DFT results

CsLiNpS3 (Cmcm) | HSE06 hybrid DFT | calculated direct gap E$_{g}$^dir 2.69 eV
NaCuScCl$_{5}$ (C2/c) | HSE06 hybrid DFT | calculated direct gap E$_{g}$^dir 3.16 eV | calculated E$_{g}$^SOC 3.14 eV
PdSe$_{2}$O$_{5}$ (C2/c) | HSE06 hybrid DFT | calculated direct gap E$_{g}$^dir 2.86 eV | calculated E$_{g}$^SOC 2.84 eV
MnNbVO$_{6}$ (Cm) | HSE06 hybrid DFT | calculated direct gap E$_{g}$^dir 2.50 eV
SrV$_{4}$O$_{9}$ (P4/n) | HSE06 hybrid DFT | calculated direct gap E$_{g}$^dir 3.99 eV
Rb$_{2}$ZnCl$_{4}$ (Pnma) | r2SCAN+rVV10 | calculated direct gap E$_{g}$^dir 5.15 eV
Rb$_{2}$Ge$_{3}$P$_{3}$ (C2/m) | HSE06 hybrid DFT | calculated direct gap E$_{g}$^dir 2.09 eV | calculated E$_{g}$^SOC 1.94 eV
C$_{14}$H$_{30}$O$_{22}$S$_{2}$Zn (P$\bar{1}$) | r2SCAN+rVV10 | calculated direct gap E$_{g}$^dir 3.06 eV
Bi$_{2}$MgPdO$_{6}$ (P2$_{1}$/c) | r2SCAN meta-GGA | calculated direct gap E$_{g}$^dir 1.33 eV | calculated E$_{g}$^SOC 1.19 eV
TeSe$_{2}$ (P2$_{1}$) | HSE06 hybrid DFT | calculated direct gap E$_{g}$^dir 1.66 eV | calculated E$_{g}$^SOC 1.26 eV | calculated SOC-corrected minimum direct gap 1.56 eV
ZrSn(BO$_{3}$)$_{2}$ (R$\bar{3}$) | HSE06 hybrid DFT | calculated direct gap E$_{g}$^dir 4.64 eV | calculated E$_{g}$^SOC 4.53 eV | calculated SOC-corrected minimum direct gap 4.58 eV
LaScO$_{3}$ (I4/mcm) | r2SCAN meta-GGA | calculated direct gap E$_{g}$^dir 3.75 eV [measured: LaScO3 (Pnma): band gap 6.0 eV (onset of optical conductivity)]
Sr$_{4}$GaTaO$_{8}$ (Cmmm) | GW (G₀W₀@r2SCAN) | calculated direct gap E$_{g}$^dir 6.17 eV | quasiparticle weight at the valence band maximum 0.76 | quasiparticle weight at the conduction band minimum 0.82 | calculated E$_{g}$^SOC 5.93 eV | calculated SOC-corrected minimum direct gap 6.14 eV
Li$_{4}$PtIrO$_{6}$ (C2) | r2SCAN meta-GGA | calculated direct gap E$_{g}$^dir 0.49 eV
KLiFe2Br8 (P-3) | r2SCAN+U+rVV10 | calculated direct gap E$_{g}$^dir 2.22 eV
K$_{2}$MnBr$_{6}$ (P2$_{1}$/c) | HSE06 hybrid DFT | calculated direct gap E$_{g}$^dir 0.90 eV
SrAs2O6 (C2/c) | HSE06 hybrid DFT | calculated direct gap E$_{g}$^dir 4.86 eV | calculated E$_{g}$^SOC 4.86 eV
Cs3Rb3Zn2O5 (Cm) | HSE06 hybrid DFT | calculated direct gap E$_{g}$^dir 3.17 eV | calculated E$_{g}$^SOC 3.04 eV
Li$_{5}$TlO$_{4}$ (P4$_{2}$/nmc) | HSE06 hybrid DFT | calculated direct gap E$_{g}$^dir 3.30 eV | calculated E$_{g}$^SOC 3.31 eV | calculated SOC-corrected minimum direct gap 3.31 eV
orthorhombic sodium tin tribromide (Cmc21) | r2SCAN+rVV10 | calculated direct gap E$_{g}$^dir 2.74 eV | calculated E$_{g}$^SOC 2.45 eV
Mg$_{2}$SeS (R$\bar{3}$m) | HSE06 hybrid DFT | calculated direct gap E$_{g}$^dir 3.71 eV | calculated E$_{g}$^SOC 2.75 eV | calculated SOC-corrected minimum direct gap 3.60 eV
CeIn$_{2}$GaI$_{6}$ (R3) | HSE06 hybrid DFT | calculated direct gap E$_{g}$^dir 3.17 eV
NiWO4 (P2/c) | HSE06 hybrid DFT | calculated direct gap E$_{g}$^dir 4.11 eV | calculated E$_{g}$^SOC 3.96 eV [measured: band gap 3.0 eV (monoclinic wolframite, powder, 300 K, optical absorption); NiWO4 (P2/c): smallest direct gap 3.0 eV (nanostructure, UV-Vis-NIR absorbance)]
CaMnO3 (I4/mcm) | HSE06 hybrid DFT | calculated direct gap E$_{g}$^dir 2.14 eV [measured: CaMnO3 (Pnma): band gap 1.55 eV (onset of optical conductivity)]